PBEsol predicts that tetragonal LaOF in #129 (-3.6% axial strain in the [110] direction) has a lattice constant a of 3.982 Å, a lattice constant c of 5.834 Å, a density of 6.249 g/cm³, a mean distance to the nearest neighbour of 2.435 Å, a shortest distance from F to its first shell of neighbours of 2.586 Å and a longest distance from F to its first shell of neighbours of 2.917 Å. Measurements on unstrained LaOF (phase not stated) find a density of 6.02 g/cm³. Measurements on unstrained LaOF (γ (tetragonal), P4/nmm) find a = 4.08, c = 5.798 Å (298 K, powder X-ray diffraction).
PBE predicts that TiHf3O8 in #10 ((100) biaxial strain, ε = +0.5%) has an energy relative to the unstrained cell of 0.536 meV/atom and a mean in-plane stress, positive in tension of 1.513 GPa.
PBEsol predicts that NbTaK2O6 in #6 (-4.5% biaxial strain in (001), no Poisson relaxation) has a mean distance to the nearest neighbour of 2.049 Å, a shortest distance from K to its first shell of neighbours of 2.673 Å and a longest distance from K to its first shell of neighbours of 2.873 Å.
PBE predicts that MgGaInO4 in #160 has a static dielectric constant of 10.3.
PET-OMAD-S (machine-learned potential) predicts that Nb2Ta2HfC5 in #8 (remark: without LO-TO splitting) has a highest zone-center phonon of 658 cm-1.
rev-vdW-DF2 gives Al2YLuO6 in #225 a calculated band gap of 2.92 eV.
PBEsol predicts that WN in #186 ((0001) biaxial strain, ε = +4.5%) has a strain normal to the (0001) plane of -3.476 %.
PBE predicts that AlNiZr in #189 has a lattice constant a of 6.881 Å, a lattice constant c of 3.529 Å, a density of 6.090 g/cm³, a mean distance to the nearest neighbour of 2.587 Å, a shortest distance from Al to its first shell of neighbours of 2.458 Å and a longest distance from Al to its first shell of neighbours of 3.028 Å. Experimentally, it has a = 6.915 Å (X-ray diffraction).
PBEsol gives GaAl3O6 in R3 (-2% uniaxial strain along [11-20]) a volume of 8.8 Å³/atom.
PBE predicts that A15 Zr3Au in Pm-3n has a density of 9.283 g/cm³, a mean distance to the nearest neighbour of 2.842 Å, a lattice constant a of 5.522 Å and a mean distance from the Zr site to its 14 nearest neighbours of 3.209 Å. Measurements on Zr3Au (Pm-3n) find a = 5.486 Å (diffraction).
PET-OMAD-S (machine-learned potential) gives rock-salt PbSe in #225 a longitudinal speed of sound in a polycrystal of 3.027 km/s, a transverse speed of sound in a polycrystal of 1.609 km/s and an elastic Debye temperature of 175.4 K. As measured, PbSe (Fm-3m) has a longitudinal speed of sound of 3200 m/s (300 K, ultrasonic pulse-echo), a transverse speed of sound of 1760 m/s (NaCl type) and a Debye temperature of 138 K (200 K, calorimetric).
PBEsol gives a sheet of Ga2SeTe2 (constrained to the Sb2SeTe2 lattice) (remark: doubtful) a density of states within about 0.2 eV of the Fermi level of 0.650 states/eV per atom.
GFN1-xTB (tight binding) predicts that Cu6Pt in #166 has a lowest optical phonon at the zone centre (negative if imaginary) of 26.89 cm⁻¹.
PBEsol gives LiNbO3 in C2/m (-0.5% biaxial strain in the (001) plane) a volume of 11.8 Å³/atom. As measured, unstrained LiNbO3 (R3c) has a volume of 10.63 Å³/atom (293 K, diffraction).
PBEsol predicts that AlGa4InN6 in #156 has a calculated band gap of 0.89 eV.
HSE06 gives wurtzite ZnTe a calculated band gap of 2.29 eV. In the lab, ZnTe (P63mc) shows a band gap of 2.3 eV (nanostructure, micro-photoluminescence of single nanowires at room temperature).
Stillinger-Weber (force field) predicts that ZnCd3S4 in #6 (+1% biaxial strain in (001), no Poisson relaxation) has an energy relative to the unstrained cell of 2.359 meV/atom and a mean in-plane stress, positive in tension of 1.583 GPa.
MACE-MPA-0 (machine-learned potential) predicts that PbCaP in #187 has an elastic constant C11 of 41.39 GPa, an elastic constant C12 of 102.5 GPa, an elastic constant C13 of 27.35 GPa, an elastic constant C33 of 56.25 GPa and an elastic constant C44 of 7.90 GPa.
PBE predicts that IrRh2 in P-3m1 (-2.4% biaxial strain in the (0001) plane) has a volume of 13.7 Å³/atom.
PBEsol gives CoNiCuAl in I-4m2 a volume of 11.2 Å³/atom.
PBEsol gives InLi in #221 (remark: doubtful) a density of states within about 0.2 eV of the Fermi level of 0.294 states/eV per atom and a mean Fermi velocity of 12.33 10⁵ m/s.
PBE predicts that Li2Fe12P7 in P-6 has a largest spin moment on one atom of 1.280 μB.
PBEsol predicts that ZnLi6O4 in #137 ((001) biaxial strain, ε = +1.5%) has a calculated band gap of 3.35 eV.
HSE06 gives InScN2 in #123 a calculated smallest direct gap of 1.540 eV.